Simulation summary

r2SCAN gives trigonal Ga2InNi3 [P-3m1] a formation energy of -0.26 eV atom⁻¹.

r2SCAN+U predicts that rhombohedral Ag3CuO2 [R-3m] has a formation energy of -0.30 eV atom⁻¹.

r2SCAN+rVV10 predicts that monoclinic AlGaSe3 [Cc] has a formation energy of -0.84 eV atom⁻¹.

r2SCAN predicts that tetragonal CoMn2 [I4/mmm] has a formation energy of -0.23 eV atom⁻¹.

r2SCAN+U gives tetragonal Ba2CuO6Te [I4/mmm] a formation energy of -2.09 eV atom⁻¹.

r2SCAN gives orthorhombic Ga2MgO4 [Imma] a formation energy of -2.39 eV atom⁻¹.

HSE06+D3 gives monoclinic HfS6Ti [Pm] a formation energy of -1.26 eV atom⁻¹.

r2SCAN+U+rVV10 gives tetragonal CuMg4O5 [I4/m] a formation energy of -2.56 eV atom⁻¹.

r2SCANh gives rhombohedral O12Ti5Zn2 [R-3] a formation energy of -2.97 eV atom⁻¹.

In the lab, Al3Hf (I4/mmm) shows a formation enthalpy of -148 kJ/mol, or -0.3835 eV/atom (powder, 300 K, high-temperature direct drop calorimetry). r2SCAN gives L12 Al3Hf a formation energy of -0.41 eV atom⁻¹.

r2SCAN gives orthorhombic CoFe2Rh [Pmma] a formation energy of -0.21 eV atom⁻¹.

r2SCAN predicts that Ta8MoGa2Ge [Cccm] has a formation energy of -0.15 eV atom⁻¹.

r2SCAN gives tetragonal O4ScTa [I4_1md] a formation energy of -3.45 eV atom⁻¹.

r2SCAN gives monoclinic O13Sc6Ti2 [Cm] a formation energy of -3.71 eV atom⁻¹.

r2SCAN+U predicts that cubic O4SiV2 [Fd-3m] has a formation energy of -2.61 eV atom⁻¹.

r2SCAN+rVV10 predicts that CdGeTe2 [P3m1] has a formation energy of -0.22 eV atom⁻¹.

r2SCAN+U gives NaNi3O6 [C2/m] a formation energy of -0.98 eV atom⁻¹.

r2SCAN+rVV10 gives triclinic KSSbSe [P1] a formation energy of -0.83 eV atom⁻¹.

r2SCAN gives monoclinic CClY [C2/m] a formation energy of -1.49 eV atom⁻¹.

r2SCAN predicts that cubic AgBaCrO6Te [F-43m] has a formation energy of -1.68 eV atom⁻¹.

r2SCAN predicts that hexagonal Ir2NiSn3 [P-6m2] has a formation energy of -0.05 eV atom⁻¹.

Experiment gives Co2MnSi (Fm-3m) a formation enthalpy of -169.6 kJ/mol (powder, 298 K, high-temperature direct synthesis calorimetry). r2SCAN predicts that L21 Co2MnSi has a formation energy of -0.49 eV atom⁻¹.

r2SCAN predicts that AlB2-type B2Yb has a formation energy of -0.49 eV atom⁻¹.

When Cr8O21 (P-1) is measured, the formation enthalpy is -4743.6 kJ/mol (298 K). r2SCAN+U predicts that Cr8O21 [P-1] has a formation energy of -1.69 eV atom⁻¹.

r2SCAN predicts that hexagonal Mn3Pt [P6_3/mmc] has a formation energy of -0.46 eV atom⁻¹.

PBEsol predicts that monoclinic Ga5P6Zn [Cm] has a formation energy of -0.33 eV atom⁻¹.

r2SCAN gives cubic Br3Cs2F3Sn [P2_13] a formation energy of -2.19 eV atom⁻¹.

r2SCAN gives half-Heusler BiPdSc a formation energy of -0.91 eV atom⁻¹.

r2SCAN predicts that tetragonal B2NbTa2 [P4/mbm] has a formation energy of -0.73 eV atom⁻¹.

PBEsol gives TaAlC2 [R-3m] a formation energy of -0.14 eV atom⁻¹.

r2SCAN+rVV10 gives NaLi2YP2 [P-3m1] a formation energy of -1.08 eV atom⁻¹.

PBEsol predicts that cubic Ru2ThZr [Fm-3m] has a formation energy of -0.35 eV atom⁻¹.